Simulation summary

PBE0@PBE run on Mg3PbSe4 (P-43m), on the lattice of Mg3HgSe4 finished: theoretical minimum direct band gap = 3.023 eV
rSCAN run on zinc-blende AlP (F-43m), P = 8 GPa finished: theoretical minimum direct band gap = 4.100 eV [measured: AlP (cubic, F-43m) at ambient pressure: smallest direct gap = 3.6 eV (4.2 K, at Γ point)]
GW (G₀W₀@PBE) run on Cd2SSe (P-4m2), +2% uniaxial deformation along [001] finished: theoretical minimum direct band gap = 1.502 eV
HSE06 hybrid DFT run on AsKZn (P63/mmc) finished: theoretical minimum direct band gap = 1.171 eV
HSE06 hybrid DFT run on antifluorite K2Se (Fm-3m), P = 4 GPa finished: theoretical minimum direct band gap = 3.708 eV
GW (G₀W₀@LDA) run on CsK2P (Fm-3m) finished: theoretical minimum direct band gap = 1.976 eV
r2SCAN meta-GGA run on zinc-blende InP, ε_biax = +1% in the (111) plane finished: theoretical minimum direct band gap = 0.878 eV [measured: unstrained InP (F-43m): band gap = 1.42 eV]
HSE03 run on GaN2Sc (R-3m), P = 16 GPa finished: theoretical minimum direct band gap = 4.049 eV
PBE0@PBE run on GaN2Y (P-4m2) finished: theoretical minimum direct band gap = 3.638 eV
GGA-PBEsol run on Au2S (Pn-3m) finished: theoretical minimum direct band gap = 1.940 eV
HSE06 hybrid DFT run on BAl2P2As (I-4m2) finished: theoretical minimum direct band gap = 1.601 eV
GFN1-xTB (tight binding) run on B2NP (I-42d), ε_biax = +0.5% in the (110) plane finished: theoretical minimum direct band gap = 2.935 eV
GW (G₀W₀@LDA) run on Al3AsSb2 (P3m1), +3% uniaxial strain along [0001], other dimensions held finished: theoretical minimum direct band gap = 0.649 eV
GW (G₀W₀@PBE) run on MgO2Zn (P-4m2), ε_biax = +1.6% in the (100) plane finished: theoretical minimum direct band gap = 3.594 eV [measured: MgO2Zn (alloy, P63mc): band gap = 4.5 eV (film)]
GGA-PBEsol run on HfSiC2 (P3m1) finished: theoretical minimum direct band gap = 1.341 eV
GW (G₀W₀@LDA) run on rock-salt SrTe finished: theoretical minimum direct band gap = 3.579 eV [measured: smallest direct gap = 3.6 eV (optical spectroscopy)]
GGA-PBE run on rock-salt MgS (Fm-3m), P = 10 GPa finished: theoretical minimum direct band gap = 4.631 eV
r2SCAN meta-GGA run on AsB2Sb (R3m) finished: theoretical minimum direct band gap = 1.597 eV
GW (G₀W₀@PBE) run on Mg2O3Zn (I4/mmm), ε_biax = +2.25% in the (001) plane finished: theoretical minimum direct band gap = 5.106 eV
GW (G₀W₀@PBE) run on diamond (C), P = 20 GPa finished: theoretical minimum direct band gap = 7.505 eV [measured: C (diamond, Fd-3m) at ambient pressure: smallest direct gap = 7.3 eV]
GGA-PBEsol run on rutile-type F2Zn, P = 8 GPa finished: theoretical minimum direct band gap = 3.494 eV [measured: F2Zn (P42/mnm) at ambient pressure: band gap = 7.0 eV]
PBE0@PBE run on rock-salt ClRb (Fm-3m) finished: theoretical minimum direct band gap = 7.097 eV [measured: band gap = 8.3 eV]
GGA-PBEsol run on As2CaMg2 (P-3m1), ε_biax = -0.75% in the (0001) plane finished: theoretical minimum direct band gap = 1.683 eV
GGA-PBEsol run on rock-salt ClNa finished: theoretical minimum direct band gap = 5.020 eV [measured: band gap = 8.6 eV (ClNa structure)]